DFT results

## AlZrTe (space group P4/nmm)
r2SCAN meta-GGA results
density ρ: 6.06 g cm⁻³
decomposition energy ΔE_d (compound minus competing phases): 153 meV atom⁻¹
atomisation energy per atom: 4.53 eV per atom
density of states at the Fermi energy: 0.44 per eV per atom

## trigonal CsBe2Cl5 (space group P31m)
r2SCAN+rVV10 results
total magnetic moment per atom: 0.00 μB/atom

## hexagonal Li2PtNbO2 (space group P-6m2)
DFT (PBEsol) results
density ρ: 8.44 g cm⁻³
density of states at the Fermi energy: 0.12 per eV per atom

## tetragonal CdAl2SiAs4 (space group I-42m)
HSE06 with spin-orbit coupling results
ΔE_g (smallest vertical gap minus band gap, HSE06 with SOC): 0.01 eV
HSE06 band gap reduction due to spin-orbit coupling: 0.10 eV

## monoclinic Na3Br3(ClO2)2 (space group C2/m)
r2SCAN meta-GGA results
calculated band gap: 2.15 eV

## rhombohedral Ni3H5 (space group R-3m)
r2SCAN meta-GGA results
calculated band gap: 0.00 eV

## monoclinic Hg2SO4 (space group C2/c)
r2SCAN+D4 results
calculated band gap: 3.20 eV

## β-As2Te3
HSE06 hybrid DFT results
calculated band gap: 0.52 eV
observed: As2Te3 (amorphous): optical gap 0.83 eV (298 K, Tauc gap)

## rhombohedral Y2Rh9Zn8 (space group R-3m)
r2SCAN meta-GGA results
total magnetic moment per atom: 0.00 μB/atom

## TiO2 (space group C2/m)
DFT (PBEsol) results
volume per atom: 10.9 Å³ per atom
observed: TiO2 (P42/mnm): volume 10.41 Å³/atom (diffraction)

## cubic Pd2InSn (space group Fm-3m)
r2SCAN meta-GGA results
formation energy: -0.44 eV per atom

## rhombohedral Cs2Cd(SeO3)2 (space group R-3m)
HSE06, of the electrons alone, at long wavelengths results
double refraction: 0.121
refractive index: 1.725

## trigonal Mg2Hg2Al (space group P3)
DFT (PBEsol) results
density ρ: 7.94 g cm⁻³
density of states at the Fermi energy: 0.36 per eV per atom

## B1 YN, temperature: 300
r2SCAN meta-GGA results
4-phonon to total scattering rate ratio for heat-carrying modes (phonon BTE, r2SCAN, 300 K): 8 %
κ-weighted median phonon MFP (r2SCAN, BTE, 300 K): 36.7 nm

## orthorhombic HfZrIr (space group Fmmm)
r2SCAN+rVV10 results
planar-surface α_s: 42 %
localised surface plasmon Q factor (−ε_1/ε_2) for 633 nm light: 0.00
reflectance at 633 nm: 53 %
visible light transmittance of a film 10 nm thick: 24 %
variation of reflectance R with polarisation at 633 nm: 13 points
mean interband contribution to Im ε between 800 and 2500 nm: 47.8

## rhombohedral KZn2(BO3)Br2 (space group R32)
HSE06 hybrid DFT results
calculated band gap: 5.41 eV
observed: optical gap 5.93 eV (UV absorption)